crystal, symmetry, case, functional, remark, bulk modulus B [GPa], measured
intermetallic MgTiAgTl, "F-43m, #216", -, PET-OMat-S (machine-learned potential), -, 71, -
GaAs, F-43m, on the lattice of GaP, PBE, -, 107, "unstrained GaAs (cubic, F-43m): bulk modulus 75 GPa"
KLa2TaO6, P21/c, -, MACE-MPA-0 (machine-learned potential), doubtful, 101, -
Ti, Fm-3m, -, r2SCAN, -, 112, "Ti (hcp, P63/mmc): bulk modulus 110 GPa"
cubic NbN, -, -, LDA, -, 352, "bulk modulus 292 GPa (single crystal, from measured single-crystal elastic constants)"
diamond-cubic Si, -, at 8 GPa, PBE, -, 119, "Si (cubic diamond, Fd-3m) at ambient pressure: bulk modulus 98 GPa (298 K)"
intermetallic Li2MgBi, "P4/mmm, #123", -, PET-OMAD-S (machine-learned potential), -, 31, -
LuMnHg2, P4/mmm, -, MACE-MPA-0 (machine-learned potential), -, 63, -